DFT-PBE gives wurtzite ZnO (space group P63mc) a relative total energy (P42/mnm phase taken as zero) of -23.09 meV/atom. SCC-DFTB (tight binding) predicts that hexagonal diamond silicon (space group P6_3/mmc) (under biaxial strain of -2.25% in the (0001) plane) (remark: without LO-TO splitting) has a highest Γ-point phonon frequency of 518 cm-1. When unstrained Si (4-layer polytype, P63/mmc) is measured, the highest zone-centre phonon is 516 cm⁻¹ (powder, Raman at room temperature). HSE06@PBE gives BaPbHfZrO6 (space group Pmmm) a calculated Eg^dir of 4.836 eV. PET-OMat-S (machine-learned potential) predicts that Co6HfZr2Si6 (space group C2/m) (ε_[100] = -1.5%, uniaxial) has a mean atomic volume of 13.4 Å^3/atom. WC+SOC gives TaGe (space group F-43m) a density of electronic states g(E) within roughly 0.2 eV on either side of the Fermi level of 0.867 states/eV per atom and a mean magnitude of the group velocity on the Fermi surface of 3.540 10⁵ m/s. PBE+D3(BJ) gives HfSnS4 (space group P-3m1) (ε_[11-20] = +0.5%, uniaxial) a ΔE vs. the undeformed cell of 0.219 meV/atom and a uniaxial normal stress (compression negative) of 0.625 GPa. WC gives cubic perovskite cesium lead tribromide (applied [110]–[001] shear of +4.5%) a hole eff. mass (directional harmonic avg.) of 0.139 m_e, a ΔE vs. the undeformed cell of 1.007 meV/atom and a shear stress τ of 0.176 GPa. Experimentally, unstrained CsPbBr3 (Pnma) has a hole mass of 0.24 m_e (single crystal, angle-resolved photoelectron spectroscopy). DFT-r2SCAN gives cubic LAO a mean atomic volume of 10.9 Å^3/atom. As measured, it has a volume of 11.11 Å³/atom (diffraction). PBEsol0 gives calcium sulphate (CaSO4) (space group F-43m) (pressurized to 3 GPa) a calculated Eg^dir of 7.651 eV. DFT-PBE predicts that wurtzite gallium(III) nitride (space group P6_3mc) (+1.5% (0001) biaxial strain, out-of-plane dimension fixed) has a lowest zone-center optical phonon frequency (negative if imaginary) of 137.3 cm-1, a ⟨ε∞⟩ of 6.213 and a mean long-wavelength refractive index of 2.493. In experiments on unstrained GaN (P63mc), the refractive index is 2.33. In experiments on unstrained GaN (wurtzite, P63mc), the electronic permittivity is 5.4. MACE-MPA-0+D3(BJ) (machine-learned potential) predicts that Al4SbAs3 (space group P-43m) (under biaxial strain of +0.75% in the (001) plane) has a mean atomic volume of 24.1 Å^3/atom. DFT-r2SCAN gives CuAu-ordered copper indium sulfide (space group P-4m2) a ΔEf of -0.66 eV per atom. Experiment gives CuInS2 (I-42d) a formation enthalpy of -222 kJ/mol (give or take 0.034, from 902 to 1,110 K, by Knudsen-cell mass spectrometry). PET-MAD-S 1.6 (machine-learned potential) predicts that cadmium thiogallate (CdGa2S4) has a mean atomic volume of 22.8 Å^3/atom. In experiments on it, the volume is 22.37 Å³/atom (diffraction). PET-OMat-S+D3(BJ) (machine-learned potential) gives WMoS2Te2 (space group P3m1) a lowest zone-center optical phonon frequency (negative if imaginary) of 30.93 cm-1. DFT-PBE predicts that AuSbS2 (space group C2/c) has a calculated Eg^dir of 1.508 eV. DFT-r2SCAN predicts that Y3In2Al2GaN8 (space group Cm) (ε_[100] = -1.2%, uniaxial) has a CBM effective mass of 0.56 m_e. DFT (LDA) gives BaSrHfTiO6 (space group Pmm2) a lattice parameter a of 5.626 Å, a cell length b of 5.630 Å, a c lattice constant of 4.056 Å, a density of 7.074 g/cc and an average nearest-neighbor distance ⟨dNN⟩ of 2.095 Å. DFT-r2SCAN gives niobium mononitride (NbN) (space group P6_3/mmc) (using the HfN cell parameters) a density of electronic states g(E) within roughly 0.2 eV on either side of the Fermi level of 0.265 states/eV per atom. DFT-PBEsol predicts that MgCoAu (space group Amm2) has a magnetic moment per atom of 0.49 μB per atom. Stillinger-Weber (force field) predicts that Cd5ZnS5Se (space group P3m1) has a mean atomic volume of 24.3 Å^3/atom. PBE+D3(BJ) gives In2GaAlO6 (space group Cm) a CBM effective mass of 0.22 m_e. PBE+U gives KHoCrO4 (space group P2_12_12_1) a ΔEf of -2.69 eV per atom. DFT (LDA) gives Zn3SeTe2 (space group I-4m2) a mean atomic volume of 25.2 Å^3/atom. DFT (LDA) predicts that ScNi5 (space group P6/mmm) has a magnetic moment per atom of 0.00 μB per atom. PET-MAD-S 1.6 (machine-learned potential) predicts that Y3PbC (space group Pm-3m) has a mean atomic volume of 23.7 Å^3/atom. DFT-PBEsol gives lanthanum lutetium oxide (LaLuO3) (space group P3m1) a density of 8.522 g/cc, an average nearest-neighbor distance ⟨dNN⟩ of 2.255 Å, a lattice parameter a of 3.729 Å, a c lattice constant of 5.855 Å and a ⟨dNN⟩ (Lu site, 4-fold coordination) of 2.166 Å. PBE+D4 gives Ga4AsP3 (space group P-43m) (+2.4% uniaxial strain along [110]) a mean atomic volume of 21.1 Å^3/atom. DFT-PBE predicts that cubic zirconium monocarbide has a K0 of 224 GPa. Experiment gives ZrC (Fm-3m) a bulk modulus of 214.2 GPa (NaCl type (B1), 298 K, sample density 6.118 g/cm3). rSCAN predicts that W2Re2SeTe7 (space group Pm) (remark: doubtful: it includes the strain energy of another functional's geometry) has a ΔEf of -0.12 eV per atom. DFT-PBE predicts that a sheet of HfZrTiSe6 (+1.2% biaxial strain in its plane) has an electron affinity of 5.29 eV. SevenNet-l3i5 (machine-learned potential) gives YCrO3 (space group Pnma) (remark: not the ground state) a mean atomic volume of 11.4 Å^3/atom. MACE-MPA-0 (machine-learned potential) gives BaFe2PBi (space group I4mm) a mean atomic volume of 21.3 Å^3/atom.